First-principles data

In experiments on LaAlO3 (R-3c), the band gap is 5.6 eV (single crystal, optical measurement). Calculations on rhombohedral LaAlO3 (R-3c) with GW (G0W0 from PBE) yield a calculated band gap of 5.8 eV.

When Al1 H3 (R-3c) is measured, the optical gap is 3.72 eV (powder, UV-vis diffuse reflectance absorption edge). Calculations on Al1 H3 (R$\bar{3}$c) with PBEsol yield a calculated band gap of 2.4 eV.

Calculations on TiSi2O6 (C222) with PBE0 yield a calculated band gap of 6.6 eV.

Calculations on B2 Ta1 W1 (R$\bar{3}$m) with rSCAN yield a calculated band gap of 0.0 eV.

In experiments on La1 Lu1 O3 (Pnma), the optical gap is 5.6 eV (at an unstated temperature, on a single crystal). Calculations on La1 Lu1 O3 (P3m1) (under biaxial strain of -2.4% in the (0001) plane) with GW (G0W0 from PBE) (remark: doubtful: the result may have an error that comes from the set-up or the analysis) yield a calculated band gap of 4.6 eV.

Calculations on Ir1 Rh3 (P$\bar{6}$m2) with LAK yield a calculated band gap of 0.0 eV.

Calculations on a 2D sheet of Nb1 Se2 Sn1 Te2 (biaxial in-plane strain ε = +2.4%) with LDA yield a calculated band gap of 0.0 eV.

Calculations on Nb1 O8 Ta1 Zr2 (P$\bar{4}$m2) (at 2.5 gigapascals) with PBEsol yield a calculated band gap of 0.0 eV.

Measurements on GaAl2N3 (alloy, P63mc) find a band gap of 4.87 eV (film, optical transmittance and reflectance). With PBE0@PBE, we obtain for GaAl2N3 (Cmc21) a calculated band gap of 5.4 eV.

Calculations on a 2D sheet of Se1 Te1 W1 (at the lattice parameters of ZrSeTe) with PBEsol yield a calculated band gap of 0.0 eV.

With LDA, we obtain for Mo1 Se1 Te1 (P$\bar{6}$m2) a calculated band gap of 0.6 eV.

Calculations on Ag1 Cu1 Sn2 (P4mm) with MS2 yield a calculated band gap of 0.0 eV.

Calculations on PbSiP2 (P3m1) (-1.6% biaxial strain in the (0001) plane) with r2SCAN+rVV10 yield a calculated band gap of 0.2 eV.

Calculations on Si2 Th3 (P4/mbm) (at the lattice parameters of Th$_{3}$Ge$_{2}$) with r2SCAN yield a calculated band gap of 0.0 eV.

With PBE, we obtain for Ba1 Hf2 O6 Sr1 (P4/mmm) a calculated band gap of 3.6 eV.

With PBE, we obtain for Hf3 O8 Si1 (C2/m) a calculated band gap of 2.7 eV.

With PBEsol, we obtain for Co1 Ge2 Pd2 Ru1 (P$\bar{6}$m2) a calculated band gap of 0.0 eV.

With r2SCAN+rVV10, we obtain for Mo2 Se3 Te5 W2 (Pm) (+1.5% [010] uniaxial strain, lateral dimensions fixed) a calculated band gap of 0.0 eV.

With r2SCAN+rVV10, we obtain for Al2 As2 Ga1 In1 Sb2 (Pm) (under biaxial strain of -2.4% in the (001) plane) a calculated band gap of 0.0 eV.

As measured, Bi1 Li1 O3 (Pccn) has an optical gap of 1.8 eV (diffuse reflectance). With GW (G0W0 from PBE), we obtain for Bi1 Li1 O3 (R$\bar{3}$) a calculated band gap of 2.2 eV.

Calculations on Sc2InAlN4 (Cmmm) (+2% uniaxial strain along [100]) with HSEsol yield a calculated band gap of 1.9 eV.

With LDA+U, we obtain for C1 O2 Sn2 (I$\bar{4}$m2) (remark: doubtful: the gap is so narrow that the bands may be crossed or inverted) a calculated band gap of 0.1 eV.

Measurements on Cr2 Cu1 S4 (Fd-3m) find a band gap of 0 eV (spinel, metallic, no gap). Calculations on Cr2 Cu1 S4 (Fd$\bar{3}$m) (input structure in space group I41/amd) with PBE yield a calculated band gap of 0.0 eV.

With PBE, we obtain for alpha-CsPbBr$_{3}$ a calculated band gap of 1.8 eV.